[r2SCAN] LaIrAl2 intermetallic [Cmcm]: volume per atom = 21 Å3/atom
[r2SCAN] ordered PbS0.2Se0.4Te0.4 [Imm2]: volume per atom = 31 Å3/atom
[HSE06+D3(BJ)] CuInSe2 [C2]: volume per atom = 22 Å3/atom [lab value: CuInSe2 (I-42d): volume 24.26 Å³/atom (diffraction)]
[HSE06] Ti2NiAl3 intermetallic [P63/mmc] (remark: doubtful): volume per atom = 15 Å3/atom
[SevenNet-0 (machine-learned potential)] AgTlO2 [R-3m]: volume per atom = 17 Å3/atom
[r2SCAN] SnGeSi [Imma]: volume per atom = 26 Å3/atom
[PET-MAD-S 1.6 (machine-learned potential)] scandium copper selenide Sc5CuSe8 [F-43m]: volume per atom = 24 Å3/atom
[PET-OMat-S+D3(BJ) (machine-learned potential)] ordered ZnSe0.6Te0.4 [R3m]: volume per atom = 25 Å3/atom
[r2SCAN] Cd4SnSe2Te3 [C2]: volume per atom = 27 Å3/atom
[HSE06] Mg2Cd4SeS4Te [Cm]: volume per atom = 27 Å3/atom
[MACE-MPA-0 (machine-learned potential)] zirconium tantalum carbide Zr4Ta2C5 [C2/m]: volume per atom = 13 Å3/atom
[PET-OMat-S (machine-learned potential)] MoAl3Cu2 [Imm2]: volume per atom = 14 Å3/atom